DFT results

Q: What does PBE give for trigonal N3SiZr2 (space group P-3m1, No. 164)?
A: The calculated band gap is 0.00 eV.

Task: estimate the RPBE result for rhombohedral ordered In0.5Ga0.5P0.75As0.25 (space group R3m, No. 160) (biaxially strained by -3% in the (0001) plane).
Answer: volume 24.4 Å³ per atom

Task: estimate the PBE result for AlC2Ta3 MAX phase (biaxially strained by +1% in the (0001) plane).
Answer: strain normal to the (0001) plane -0.709 %

Q: What does PBE give for cubic AsO3Pb (space group Fm-3m, No. 225)?
A: The formation energy is -0.95 eV per atom.

Task: estimate the SevenNet-0 (machine-learned potential) result for WMoO6 (space group P21/m).
Answer: shear modulus (Hill average) 79.47 GPa and Young's modulus (Hill average) 203.7 GPa

Q: What does optB88-vdW give for monoclinic MnPS3 (space group C2/m, No. 12) (biaxially strained by +1.6% in the (001) plane)?
A: The volume is 21.0 Å³ per atom.

Task: estimate the SCAN result for tetragonal As4Ta5 (space group I4/m, No. 87) (in the Mo5As4 lattice).
Answer: density of states within about 0.2 eV of the Fermi level 0.278 states/eV per atom

Q: What does PET-MAD-S 1.6 (machine-learned potential) give for trigonal HgSe2Te4Zn5 (space group P3m1, No. 156)?
A: The formation energy is -0.57 eV per atom.

In the lab, Si0.75Ge0.25 (diamond-type random alloy, Fd-3m) shows a highest zone-centre phonon of 502 cm⁻¹ (film, 300 K, Raman scattering).
Task: estimate the Tersoff (force field) result for GeSi3 (space group Pmn21) (+3% biaxial strain in the (010) plane) (remark: without LO-TO splitting).
Answer: highest zone-center phonon frequency 503 cm⁻¹

Task: estimate the PBEsol result for a sheet of SSeZr (-1.5% in-plane biaxial strain).
Answer: mean electron effective mass 0.34 electron masses

Q: What does PW91 give for cubic ordered ZnTe0.75Se0.25 (space group Pm-3m, No. 221)?
A: The density of states within about 0.2 eV of the Fermi level is 0.468 states/eV per atom.

In experiments on unstrained F2Mg (P42/mnm), the optical gap is 11.8 eV (single crystal).
Q: What does PBE+D3 give for rutile F2Mg (space group P4_2/mnm, No. 136) (biaxially strained by -1.6% in the (001) plane)?
A: The calculated band gap is 6.99 eV.